Calculated properties

r2SCAN+rVV10 gives Na2MnF4 [I4/mmm] (remark: doubtful) a directional harmonic mean hole mass ⟨1/mh*⟩⁻¹ of 6.692 m0.
PBEsol predicts that Au2AgBi [P-6m2, #187] has an electronic density of states near the Fermi level (within about 0.2 eV) of 0.411 states/eV per atom.
PBEsol predicts that LaScO3 [R-3c] (at 3 GPa) has a directional harmonic mean hole mass ⟨1/mh*⟩⁻¹ of 0.805 m0.
MACE-MPA-0+D3(BJ) (machine-learned potential) gives MgCd2ZnO4 [P3m1, #156] (biaxially strained by -1.5% in the (0001) plane) an atomic volume of 14.0 Å³ per atom.
PBE predicts that HfTi2VS8 [Pmmm, #47] (biaxially strained by +1% in the (100) plane) has a highest spin magnetic moment among all atomic sites of 0.902 μB, a ΔE vs. the undeformed cell of 1.091 meV atom⁻¹ and an avg. in-plane stress (+ = tension) of 1.124 GPa.
r2SCAN gives InAlAsSb [Pm, #6] a shortest As–neighbor distance in the first coordination shell of 2.477 Å and a maximum first-shell As–neighbour separation r_max of 2.701 Å.
r2SCAN predicts that Sc4AlN5 [I4/mmm, #139] (pressurized to 7.5 GPa) (remark: without LO-TO splitting) has a highest-frequency Γ mode without LO–TO splitting of 816 cm-1.
PBE gives La3Co4Ge4 [Immm, #71] an E_f of -0.56 eV atom⁻¹.
PBE+D3(BJ) gives TaW2MoSe8 [Pmm2, #25] (biaxially strained by +2% in the (010) plane) a ΔE vs. the undeformed cell of 10.71 meV atom⁻¹ and an avg. in-plane stress (+ = tension) of 4.166 GPa.
PBEsol gives KCaCO3F [P-6m2, #187] (biaxially strained by -3.6% in the (0001) plane) (remark: without LO-TO splitting) a highest-frequency Γ mode without LO–TO splitting of 1497 cm-1.
non-SCC DFTB (tight binding) gives ideal beta-cristobalite SiO2 (biaxially strained by +1% in the (110) plane) a ΔE vs. the undeformed cell of 2.690 meV atom⁻¹ and an avg. in-plane stress (+ = tension) of 2.653 GPa.
When CdSO4 (Pmn21) is measured, a = 6.558, b = 4.698, c = 4.719 Å (diffraction, on the paper's own axes). When unstrained CdSO4 (orthorhombic, Pmn21) is measured, the density is 4.69 g/cm³ (298 K). PBE predicts that α-CdSO4 (-4.5% axial strain in the [001] direction) has an a-axis length of 6.709 Å, a b-axis length of 4.864 Å, a length of lattice vector c of 4.667 Å, a crystal density of 4.546 g/cm^3, an average nearest-neighbour interatomic distance of 1.620 Å and a shortest O–neighbor distance in the first coordination shell of 1.486 Å.